Formula	Symmetry	Case	Theory	Remark	Result	observed
ScGa₂AlN₄	P4̄2m, No. 111	biaxial ε_∥ = -2.4%, (100) plane	r2SCAN meta-GGA	-	average volume per atom 11.7 Å³ per atom	-
wurtzite BeO	P63mc	+2% uniaxial strain along [1-100], other dimensions held	GGA-PBEsol	-	calculated E_gap 7.27 eV	unstrained BeO (wurtzite, P63mc): band gap = 10.6 eV
LiAg₂AlF₆	Fm3̄m, No. 225	-	PET-MAD-S 1.6 (machine-learned potential)	-	lowest optical phonon frequency at Γ (imaginary shown as negative) -71.10 cm⁻¹	-
MgNi₂O₃	C2/m, No. 12	-	GGA-PBEsol	-	E_f -1.35 eV per atom	-
WP2	C2/m	-	PET-OMat-S (machine-learned potential)	without LO-TO splitting	ω_max(Γ) 460 cm⁻¹	highest zone-centre phonon = 508 cm⁻¹ (single crystal, Raman scattering)
Cs₃TlF₄	R3m, No. 160	-	PET-MAD-S 1.6 (machine-learned potential)	-	average volume per atom 26.3 Å³ per atom	-
RbCu₃OSe	P3m1, No. 156	-	r2SCAN meta-GGA	-	average volume per atom 23.1 Å³ per atom	-
CuCrO2	Cmcm	-	HSE06 hybrid DFT	-	highest spin moment of any atom 2.843 μ_B	CuCrO2 (R-3m): ordered moment = 2.8 μB (single crystal, for Cr, 5 K, neutron diffraction)
CsRbLi2Zn2O4	C222	-1% uniaxial strain along [001]	r²SCAN+D3(BJ)-ATM	-	calculated E_gap 3.08 eV	-
CsAuS	Cmcm	-	r2SCAN meta-GGA	-	lattice constant a 7.042 Å; lattice constant b 8.512 Å; lattice constant c 6.801 Å; density ρ 5.897 g cm⁻³; ⟨d_NN⟩ 2.733 Å	-
Ag₂AuTlTiSe₄	P4̄2m, No. 111	-	HSE06 hybrid DFT	-	calculated E_gap 1.82 eV	-
InSbGeSe₄	R3m, No. 160	-	vdW-DF2	-	calculated smallest valence-to-conduction band gap at the same k-point 0.736 eV	-